Simulation summary

rhombohedral B2 Ba2 Mg1 O6 [R-3m, rhombohedral]
functional: DFT (r2SCAN)
atomic volume: 12.4 Å^3/atom
experiment: volume = 12.38 Å³/atom (diffraction)

orthorhombic O5 Ta2 [Pmma, orthorhombic]
functional: DFT (r2SCAN)
atomic volume: 12.4 Å^3/atom
experiment: O5 Ta2 (Pmmm): volume = 12.73 Å³/atom (diffraction)